CdSnZnO<sub>3</sub> in P2<sub>1</sub>/m was studied in M05-2X, where its calculated largest spacing between adjacent energy levels near the Fermi level equals 4.567 eV and its calculated HOMO-LUMO gap equals 4.567 eV.
Ta4Co5Sb5 in I-4 was studied in LAK, where its calculated largest spacing between adjacent energy levels near the Fermi level equals 1.333 eV and its calculated HOMO-LUMO gap equals 1.333 eV.
Mg replacing Ca in CaCu<sub>2</sub>O<sub>4</sub> in I4<sub>1</sub>/a (1-in-4 replacement) was studied in HSE06, where its calculated largest spacing between adjacent energy levels near the Fermi level equals 2.108 eV and its calculated HOMO-LUMO gap equals 2.108 eV.
Within HSE06, a neutral Al vacancy (site 4 of 4) in Ga3Al4P6As in R3m (42-atom cell) is found to have a calculated largest spacing between adjacent energy levels near the Fermi level of 0.934 eV, a calculated HOMO-LUMO gap of 0.000 eV, a total spin magnetic moment of the cell of 3 μB and a maximum spin magnetic moment on a single atom of 0.405 μB.
K replacing Rb (next to 2 Br and 4 Cl) in ordered RbCl<sub>0.75</sub>Br<sub>0.25</sub> in I4/mmm (1-in-16 replacement) was studied in r²SCAN+D4, where its calculated largest spacing between adjacent energy levels near the Fermi level equals 5.299 eV and its calculated HOMO-LUMO gap equals 5.299 eV.
Within HSE06, MnGa<sub>2</sub>S<sub>3</sub>Te in P1 is found to have a calculated largest spacing between adjacent energy levels near the Fermi level of 2.530 eV, a calculated HOMO-LUMO gap of 2.530 eV and a maximum spin magnetic moment on a single atom of 4.457 μB.
In the lab, undoped GeO2 (rutile, P42/mnm) shows an optical gap of 5.35 eV (direct-allowed transition). Within GW (G₀W₀@r²SCAN), Se replacing Ge in rutile germanium(IV) oxide (6.25% Se doping) is found to have a calculated largest spacing between adjacent energy levels near the Fermi level of 3.366 eV and a calculated HOMO-LUMO gap of 3.366 eV.
As measured, Cu2CdGeS4 (orthorhombic wurtzite-like, Pmn21) has a band gap of 2.05 eV (quoted from earlier experiment). Within r²SCAN, stannite copper cadmium germanium sulfide is found to have a calculated largest spacing between adjacent energy levels near the Fermi level of 0.772 eV and a calculated HOMO-LUMO gap of 0.772 eV.
The neutral V$_{P}$ defect (site 4 of 6) in trigonal Al$_4$GaInP$_6$ in P3m1 (supercell of 48 atoms) was studied in RS-DDH, where its calculated largest spacing between adjacent energy levels near the Fermi level equals 0.302 eV and its calculated HOMO-LUMO gap equals 0.000 eV.
Pb7S3Se2Te2 in P1 was studied in HSE06, where its calculated largest spacing between adjacent energy levels near the Fermi level equals 0.749 eV and its calculated HOMO-LUMO gap equals 0.749 eV.
Within HSE06, W replacing Al in calcium titanate-type magnesium aluminium oxide (1-in-12 replacement) is found to have a calculated largest spacing between adjacent energy levels near the Fermi level of 2.917 eV, a calculated HOMO-LUMO gap of 2.747 eV, a total spin magnetic moment of the cell of 3 μB and a maximum spin magnetic moment on a single atom of 1.612 μB.
Within M05-2X, Hg replacing Cd in MgCdZnS<sub>3</sub> in C2 (1-in-5 replacement) is found to have a calculated largest spacing between adjacent energy levels near the Fermi level of 5.045 eV and a calculated HOMO-LUMO gap of 5.045 eV.
A neutral vacancy on the Sr sublattice (site 2 of 2) in Sr<sub>4</sub>FeSbO<sub>8</sub> in Cmmm (28-atom simulation cell) was studied in HSE12 (remark: not the ground state), where its calculated largest spacing between adjacent energy levels near the Fermi level equals 1.715 eV, its calculated HOMO-LUMO gap equals 1.715 eV, its total spin magnetic moment of the cell equals 8 μB and its maximum spin magnetic moment on a single atom equals 3.582 μB.
Measurements on Gd2Ti2O7 (Fd-3m) find a band gap of 3.5 eV (cubic pyrochlore) and an ordered moment of 1.9 μB (pyrochlore, for Gd, 0.25 K, less ordered Gd sublattice (1/4 of sites), 4-k model, neutron diffraction). Gd2Ti2O7 in Fd-3m was studied in HISS, where its calculated largest spacing between adjacent energy levels near the Fermi level equals 5.244 eV, its calculated HOMO-LUMO gap equals 5.244 eV and its maximum spin magnetic moment on a single atom equals 6.904 μB.
A neutral S vacancy (site 7 of 7) in MgZn7S7Se in P3m1 (48-atom cell) was studied in r²SCAN, where its calculated largest spacing between adjacent energy levels near the Fermi level equals 2.000 eV and its calculated HOMO-LUMO gap equals 2.000 eV.
Within HSE06, FrTlCl<sub>3</sub> in R-3 (remark: doubtful) is found to have a calculated largest spacing between adjacent energy levels near the Fermi level of 2.161 eV.
Mo replacing Sb in YCd<sub>2</sub>SbO<sub>6</sub> in R3 (1-in-4 replacement) was studied in HSE06, where its calculated largest spacing between adjacent energy levels near the Fermi level equals 2.139 eV, its calculated HOMO-LUMO gap equals 1.347 eV, its total spin magnetic moment of the cell equals 1 μB and its maximum spin magnetic moment on a single atom equals 0.838 μB.
Within HSE06+D3(BJ), a neutral vacancy on the S sublattice (next to 1 Hf and 2 V) in Hf<sub>2</sub>VSnS<sub>8</sub> in P2/m (36-atom simulation cell) is found to have a calculated largest spacing between adjacent energy levels near the Fermi level of 1.009 eV, a calculated HOMO-LUMO gap of 1.009 eV, a total spin magnetic moment of the cell of 5 μB and a maximum spin magnetic moment on a single atom of 1.996 μB.
Within SOGGA, P replacing N in RbVN<sub>2</sub> in Fd-3m (1-in-16 replacement) is found to have a calculated largest spacing between adjacent energy levels near the Fermi level of 0.289 eV and a calculated HOMO-LUMO gap of 0.289 eV.
In experiments on undoped TeO2 (P41212), the optical gap is 3.5 eV. Sc substituting for Te in α-TeO2 in P41212 (1 in 16) was studied in WC (remark: doubtful: the moment doesn't fit the electron count, so bands are partly filled on this k-mesh), where its calculated largest spacing between adjacent energy levels near the Fermi level equals 2.604 eV and its calculated HOMO-LUMO gap equals 0.000 eV.
Experiment gives GeS2 (phase not stated) a band gap of 3.4 eV. Within HSE06, GeS2 in Fdd2 is found to have a calculated largest spacing between adjacent energy levels near the Fermi level of 3.543 eV and a calculated HOMO-LUMO gap of 3.543 eV.
Within HSE06, Fr<sub>2</sub>GeP<sub>2</sub> in Ibam is found to have a calculated largest spacing between adjacent energy levels near the Fermi level of 1.768 eV and a calculated HOMO-LUMO gap of 1.768 eV.
Within DSH, a neutral vacancy on the Nb sublattice in niobium oxide tribromide in P-42<sub>1</sub>m (40-atom simulation cell) is found to have a calculated largest spacing between adjacent energy levels near the Fermi level of 2.668 eV, a calculated HOMO-LUMO gap of 2.668 eV, a total spin magnetic moment of the cell of 1 μB and a maximum spin magnetic moment on a single atom of 0.440 μB.
A neutral O vacancy (site 2 of 5) in Ca2VMnO7 in Cm (33-atom cell) was studied in HSE06, where its calculated largest spacing between adjacent energy levels near the Fermi level equals 2.985 eV, its calculated HOMO-LUMO gap equals 2.985 eV, its total spin magnetic moment of the cell equals 8 μB and its maximum spin magnetic moment on a single atom equals 2.471 μB.